DFT results

DFT (PBE) run on hafnium titanium silicide (HfTiSi4) in F222, under uniaxial strain of +1% in the [001] direction finished: near-Fermi-level density of states (DOS, window half-width ≈ 0.2 eV) = 0.352 states/eV per atom, total energy per atom referenced to zero strain = 1.702 meV atom⁻¹, uniaxial normal stress (compression negative) = 3.544 GPa
SevenNet-0 (machine-learned potential) run on tantalum vanadium nitride (TaVN2) in P-6 finished: volume = 10.6 Å³/atom
DFT (PBE) run on Cd3MnS4 in Amm2 finished: volume = 25.0 Å³/atom
DFT (PBEsol) run on Fe2GeN4 in Fd-3m finished: theoretical energy band gap = 0.00 eV
LDA+SOC run on Mo2ReS3Se3, two-dimensional crystal, ε_biax = -1.5% in plane (remark: doubtful: the average over energy may be far from the value at the Fermi level itself, and can even change the other way) finished: near-Fermi-level density of states (DOS, window half-width ≈ 0.2 eV) = 0.648 states/eV per atom
DFT (PBEsol) run on cadmium tin gallium oxide (CdSnGa4O8) in F-43m finished: density = 6.343 g/cc, average nearest-neighbour interatomic distance = 2.054 Å, cell parameter a = 8.742 Å, average distance from the Sn site to its 4 nearest neighbors = 2.193 Å
DFT-LDA run on indium scandium nitride (InScN2) in P4/mmm, with the lattice vectors of YScN2 (remark: without LO-TO splitting) finished: maximum zone-center phonon frequency (no LO-TO splitting) = 487 1/cm
DFT (PBE) run on magnesium zirconium osmium carbide (MgZrOs2C4) in P4mm finished: volume = 12.3 Å³/atom
DFT (PBEsol) run on magnesium hafnium oxide (MgHf2O5) in Cmcm, uniaxial [001] strain of +2.25%, laterally clamped (remark: doubtful) finished: hole conductivity effective mass (directional harmonic mean) = 1.066 m_0, total energy per atom referenced to zero strain = 4.740 meV atom⁻¹
WC run on wurtzite InAs in P63mc finished: volume = 28.1 Å³/atom [expt.: InAs (F-43m): volume = 27.79 Å³/atom (diffraction)]
DFT (PBE) run on Ti3Mo3Ge5 in Cm finished: volume = 18.4 Å³/atom
DFT-LDA run on zirconium(IV) chloride in P2/c, applied [010]–[001] shear of +1.5% finished: effective mass of electrons = 2.15 m_0
GW (G0W0@PBEsol) run on gallium aluminum nitride (GaAlN2) in P3m1, with the lattice vectors of InAlN2 finished: theoretical energy band gap = 2.76 eV
GFN1-xTB (tight binding) run on Mo2S3Se in P3m1, applied [11-20]–[0001] shear of +3.6% (remark: doubtful: it relaxed to a cell whose proportions differ from the given one's by over 8%) finished: lowest optical phonon frequency at Γ (imaginary shown as negative) = 19.06 1/cm
SCAN run on GaAl5P5As in Cm finished: theoretical energy band gap = 1.83 eV
DFT (PBEsol) run on FeB-type titanium monosilicide, (010)-plane biaxial strain: -0.8% finished: first-shell Si bond distance (max.) = 2.718 Å, relative change in the (010) interplanar spacing = 0.550 %
PET-OMat-S (machine-learned potential) run on MoSiC2 in P-4m2, (001)-plane biaxial strain: +3% finished: volume = 12.0 Å³/atom
DFT (PBE) run on TaGe in F-43m (remark: without LO-TO splitting) finished: maximum zone-center phonon frequency (no LO-TO splitting) = 233 1/cm
DFT (PBE) run on indium(III) fluoride in Pm-3m (remark: doubtful) finished: hole conductivity effective mass (directional harmonic mean) = 3.187 m_0
r2SCAN+D4 run on GaLuO3 in R-3 finished: effective mass of electrons = 0.34 m_0
HSE06 hybrid DFT run on stranskiite (CuZn2As2O8) finished: magnetic moment per atom = 0.08 μ_B/atom
DFT (PBE) run on calcium iron phosphide (Ca2Fe6P5) in I4/mmm finished: largest single-site spin moment (m_max) = 0.450 μB
PBE+D3(BJ) run on demicheleite-(I) (bismuth sulfide iodide), under uniaxial strain of +3% in the [010] direction finished: first-shell I bond distance (max.) = 3.223 Å, average Poisson strain = -1.313 %
DFT-LDA run on Sc2ZrAs2Se2 in Pmmm, biaxially strained by +2% in the (001) plane, cell otherwise fixed finished: average nearest-neighbour interatomic distance = 2.660 Å, smallest first-neighbour distance of scandium = 2.654 Å, first-shell Sc bond distance (max.) = 2.700 Å